Simulation summary

Calculations on a Sb substitutional on Sn (Sb_Sn) in RbSn₂Cl₅ [Fmmm] (site fraction 1/8) with r2SCAN yield a lattice constant a of 11.79 Å, a lattice constant b of 11.52 Å, a lattice constant c of 14.22 Å, a mean distance from the doped site to its 8 nearest neighbours of 3.127 Å and a change in volume per atom of 2.667 %. Calculations on the MnB₄ (010) surface [Pnnm] (thickness t = 10.7 Å) with PBEsol+DMFT yield a largest lasting moment of a d shell in the paramagnet of 0.451 μB, a largest instantaneous moment of a d shell of 1.943 μB and a mass enhancement of the quasiparticles of 1.580. With HSE06, we obtain for a neutral vacant Pd site (Va_Pd) (site 3 of 3) in Pd₅Au [C2/m] (supercell of 36 atoms) a density of states within about 0.4 eV of the Fermi level of 1.117 states/eV per atom. With PBEsol, we obtain for the baddeleyite TiO₂ (010) surface (thickness t = 9.7 Å) an ionization energy of 4.17 eV. Measurements on TiO2 (anatase, I41/amd) find an ionisation energy of 7.3 eV (valence band maximum relative to vacuum). With WC, we obtain for Zr substituting for Ti (next to 8 Ti and 4 Zn) in Ti4AuZn [P4/mmm] (1 in 16) (remark: doubtful: it includes the strain energy of another functional's geometry) a substitution energy of 0.10 eV. With r2SCAN, we obtain for BaSrTe2 [R3m] an electron effective mass of 0.52 electron masses. With optB88-vdW, we obtain for AuIn₂ [P31m] a density of states within about 0.4 eV of the Fermi level of 0.410 states/eV per atom. With r2SCAN, we obtain for the HfTiN₂ (010) surface [Pmmn] (thickness t = 4.4 Å) a calculated band gap of 0.00 eV. With r2SCAN, we obtain for the Sc₆AlN₇ (100) surface [C2/m] (thickness t = 9.8 Å) an electron affinity of 2.54 eV. Calculations on a neutral As vacancy in La2AsSe [Pmmn] (32-atom cell, from the pure elements) with PBEsol yield a formation energy of 3.86 eV. Calculations on Hg₃SSeTe [Imm2] with PBE0 yield a calculated band gap of 0.66 eV. With r²SCAN+rVV10, we obtain for a neutral vacant Mg site (Va_Mg) (next to 2 Bi, 4 Mg and 6 Sn) in Mg₆Sn₅Bi [C2/m] (24-atom host supercell, chemical potentials taken from the elemental phases) (remark: doubtful: it includes the strain energy of another functional's geometry) a formation energy of 0.31 eV. Calculations on the (100) surface of Nb6PtGa [I4/mmm] (4.8 Å film) with PET-MAD-S 1.6 (machine-learned potential) yield a surface energy of 2.15 J/m². With r²SCAN+rVV10, we obtain for a Ge substitutional on Ga (Ge_Ga) in InGaSSe [C2/m] (site fraction 1/6) a substitution energy of 1.51 eV. Calculations on half-Heusler NbIrGe [F-43m] with r2SCAN yield a lattice constant a of 5.987 Å. With PBEsol, we obtain for the Cs₃GaF₆ (11-20) surface [R-3] (thickness t = 6.7 Å) an electron affinity of 1.43 eV. With r2SCAN, we obtain for Zn3AsBr2I [Pm] a lattice constant a of 6.702 Å, a lattice constant b of 4.158 Å and a lattice constant c of 7.341 Å. Calculations on Cs₂PtF₄Cl₂ [I4/mmm] with LDA (remark: doubtful: it includes the strain energy of another functional's geometry) yield a formation energy of -2.05 eV per atom. Calculations on Si substituting for Sb in Mo5Sb4 [I4/m] (1 in 12) with r2SCAN yield a substitution energy of -0.51 eV. Calculations on the (010) surface of NbPtGe [Pnma] (5.9 Å film) with PBEsol yield a calculated band gap of 0.00 eV. In the lab, bulk NbPtGe (Pnma) shows a band gap of 0 eV (metallic, no gap). With PBEsol, we obtain for the Mn₄Co₃Ni (100) surface [I4/mmm] (thickness t = 6.0 Å) a magnetic moment of 1.98 μB per atom. With r²SCAN+SOC, we obtain for the V₄Rh (010) surface [C2/m] (thickness t = 4.1 Å) a density of states within about 0.2 eV of the Fermi level of 1.083 states/eV per atom. Calculations on TiVW [P4/nmm] with r2SCAN yield a lattice constant a of 3.116 Å, a lattice constant c of 9.470 Å, a density of 10.21 g/cm³, a mean distance to the nearest neighbour of 2.655 Å and a shortest distance between two atoms of 2.628 Å. With r²SCAN+SOC, we obtain for a neutral native As interstitial (Asᵢ) in In₆N₅As [P31m] (36-atom host supercell, chemical potentials taken from the elemental phases) a formation energy of 3.67 eV. With r²SCAN+D3(BJ), we obtain for TiAsSe₄ [P2/m] a density of states within about 0.4 eV of the Fermi level of 0.391 states/eV per atom. With HSE06, we obtain for a Ga substitutional on Al (Ga_Al) in LiAlTe₂ [I-42d] (site fraction 1/16) a calculated widest gap near the Fermi level of 2.942 eV and a calculated gap between filled and empty levels of 2.942 eV. With HSEsol+SOC, we obtain for the TeO₂ (010) surface [Fdd2] (thickness t = 10.6 Å) a calculated smallest direct gap of 4.698 eV. When bulk TeO2 (alpha-TeO2 (paratellurite), P41212) is measured, the smallest direct gap is 3.79 eV (powder, diffuse reflectance spectroscopy). With PBEsol, we obtain for Cu₃AgGa₂Al₂Te₈ [C2] a volume of 27.6 Å³ per atom. With SevenNet-0 (machine-learned potential), we obtain for the TbNi₂P₂ (100) surface [I4/mmm] (thickness t = 3.8 Å) a surface energy of 1.33 J/m². Calculations on a Sn substitutional on Si (Sn_Si) in Ba₅Ga₅Si [P-6m2] (site fraction 1/4) with HSE06 (remark: doubtful) yield a density of states within about 0.4 eV of the Fermi level of 0.262 states/eV per atom. Calculations on the Cd₅STe₄ (100) surface [I-4m2] (thickness t = 4.5 Å) with HSE12s yield a calculated band gap of 2.41 eV. Calculations on a (110) film of NiFe (about 10 Å thick ({110} on the underlying cubic axes), with Mn for the outermost Fe) with HSE06 (remark: doubtful: the cells may be in different spin or electronic states, so their differences needn't come from the stated change) yield a work function of 3.81 eV.